First-principles data

DFT-LDA run on cubic Hg2O (space group Pn-3m, No. 224) (remark: doubtful) finished: average DOS within approximately ±0.2 eV of the Fermi level = 0.222 states/eV per atom
AM05 run on Ga (space group Fm-3m) finished: average volume per atom = 17.6 A^3/atom [experiment: Ga (Cmcm): volume = 18.68 Å³/atom (257 K, diffraction)]
r2SCAN meta-GGA run on cubic SnSi2 (space group Fm-3m, No. 225) (remark: doubtful: it includes the strain energy of another functional's geometry) finished: energy difference ΔE with respect to the P-3m1 phase = 687.3 meV atom⁻¹
DFT (PBEsol) run on rhombohedral ScGaO3 (space group R3c, No. 161) (remark: without LO-TO splitting) finished: top zone-centre optical mode = 644 cm^-1
HSE03+SOC run on In2PSb (space group P-4m2) (remark: doubtful: the k-points may have missed a band edge, or a crossing of bands) finished: calculated smallest direct gap = 0.157 eV
AM05 run on CsCl-type NiAl finished: bulk elastic modulus = 176 GPa [experiment: bulk modulus = 158 GPa]
DFT (PBEsol) run on monoclinic Pb2Sn4S3Se3 (space group P2/m, No. 10), biaxial ε_∥ = +1.6%, (001) plane finished: a-axis lattice constant = 7.352 angstrom, length of lattice vector b = 4.243 angstrom, unit-cell parameter c = 10.04 angstrom, crystal density = 6.481 g cm⁻³, average nearest-neighbor distance = 2.955 angstrom, shortest bond length from Sn to its first coordination sphere = 2.941 angstrom
DFT (PBE) run on orthorhombic SnGeSi (space group Pmm2, No. 25), uniaxial strain ∥ [001]: -1.5% finished: calculated E_g = 0.00 eV